CoNiSi (Pnma), under 5 GPa pressure; MACE-MPA-0 (machine-learned potential); volume: 10.4 Å³/atom
BaGdS2 (R-3m), (0001) in-plane biaxial strain of -1.2%; r2SCAN; density of states within about 0.2 eV of the Fermi level: 0.382 states/eV per atom; mean Fermi velocity: 6.001 10⁵ m/s; spin polarisation near the Fermi level: -8.27 %; largest spin moment on one atom: 6.801 μB
xenon (Fm-3m), under 4 GPa pressure; PET-OMat-S+D3(BJ) (machine-learned potential); volume: 40.5 Å³/atom
Sn2TiS2Se4 (P3m1); MACE-MPA-0 (machine-learned potential) (remark: doubtful: it includes the strain energy of another functional's geometry); formation energy: -0.57 eV/atom
La3CuZrS7 (P63), +2.4% biaxial strain in the (10-10) plane, other dimensions held; HSE06; mean electron effective mass: 0.77 m_e
Ni5FeCo4 (P4/mmm), on the lattice of Mn5FeCo4; rVV10; density of states within about 0.2 eV of the Fermi level: 1.717 states/eV per atom; spin polarisation near the Fermi level: -77.66 %; largest spin moment on one atom: 2.719 μB
Fe4RhPd3 (P4/mmm); PET-OMat-S (machine-learned potential); shear modulus (Hill average): 70.43 GPa; Young's modulus (Hill average): 181.3 GPa; elastic constant C11: 251.2 GPa; elastic constant C12: 32.58 GPa; elastic constant C13: 124.9 GPa; elastic constant C33: 228.3 GPa
Ag6SO6 (R-3); EV93 (remark: doubtful: the gap is so narrow that the bands may be inverted); mean electron effective mass: 1.03 m_e
Sr2AlNbO6 (Fm-3m), +0.75% biaxial strain in the (111) plane; HSE06+BSE; binding energy of the lowest direct exciton: 0.716 eV; refractive index at 589 nm with excitons: 2.187
CsRbK2Sr4Bi4 (I4mm), -0.8% biaxial strain in the (001) plane; r2SCAN; strain normal to the (001) plane: 0.713 %
TiRhCuSn (F-43m); PBEsol (remark: doubtful: the gap is so narrow that the bands may be crossed or inverted); calculated smallest direct gap: 1.006 eV
CrAl (Fd-3m), +3% biaxial strain in the (110) plane; PBEsol; calculated smallest direct gap: 0.508 eV
InPb2 (I4/mmm); r2SCAN; lowest optical phonon at the zone centre (negative if imaginary): 11.74 cm⁻¹
SnS2 (P21/c), -1% biaxial strain in the (100) plane; HSE06+D3; calculated smallest direct gap: 3.058 eV; energy relative to the unstrained cell: 0.749 meV/atom; mean in-plane stress, positive in tension: -0.344 GPa; vs lab value: unstrained SnS2 (P-3m1): smallest direct gap = 2.88 eV (optical measurement)
PtPd3Ni4 (I4/mmm), +3% biaxial strain in the (001) plane; PBEsol; calculated band gap: 0.00 eV
MgZrCd (P4/nmm); PBEsol; volume: 21.1 Å³/atom
Mg2Hg4Se5S (P1); HSE06; calculated smallest direct gap: 0.899 eV; hole mass (harmonic mean over directions): 0.233 m_e
GeH3BCl5NSi (P21/m); rVV10; calculated band gap: 4.74 eV
C4Se6 (P21/c); rVV10 (remark: doubtful); mean electron effective mass: 1.36 m_e
Ir2RhS8 (P-1); PET-OMAD-S (machine-learned potential); volume: 16.1 Å³/atom
Pt5Ni (P4/mmm), ferromagnetic order; HSE06 (remark: doubtful); net magnetic moment: 0.58 μB/atom
Ba2UNiO6 (Fm-3m); r2SCAN; volume: 14.5 Å³/atom
Hf4Se2TeS5 (Cm); r2SCAN+rVV10; bulk modulus: 33 GPa
SrPb2Se3 (Immm); OFR2; formation energy: -1.16 eV/atom
Cd4ZnS5 (I-4m2), (001) in-plane biaxial strain of -1.6%; PBEsol; median energy of the optical transitions: 5.656 eV; energy relative to the unstrained cell: 2.395 meV/atom; mean in-plane stress, positive in tension: -0.921 GPa
Sr4Ca4Mg3Ag (P1), under 2 GPa pressure; r2SCAN (remark: doubtful: the cells may differ in a second way, such as a distortion that only some of them made, so their differences needn't come from the stated change); volume: 35.1 Å³/atom
AuVF6 (R-3), uniaxial [0001] strain of +3%; HSE06; calculated smallest direct gap: 2.031 eV; energy relative to the unstrained cell: 0.093 meV/atom; uniaxial stress, positive in tension: 0.197 GPa
lutetium tantalate (Cmc21); optPBE-vdW; volume: 13.4 Å³/atom; vs lab value: LuTaO4 (P2/c): volume = 11.92 Å³/atom (diffraction)
RbK2P (P4/mmm), P4/mmm-type order, 67% pairs of dissimilar atoms; SevenNet-l3i5 (machine-learned potential); shear modulus (Hill average): 6.58 GPa; Young's modulus (Hill average): 16.86 GPa; highest zone-centre vibration of the computed cell: 162.1 cm⁻¹; energy relative to the Fm-3m order: 163.7 meV/atom; Poisson's ratio (Hill average): 0.281; longitudinal speed of sound in a polycrystal: 3.152 km/s
Ag2ZnSnSeTe3 (Cm); N12-SX; calculated band gap: 0.30 eV
calcium tetraborate (Cmcm), (001) in-plane biaxial strain of +2.4%; r2SCAN; volume: 8.6 Å³/atom
Sb7AlN4P4 (P3m1); HSE12s (remark: doubtful: the gap is so narrow that the bands may be crossed or inverted); calculated smallest direct gap: 0.367 eV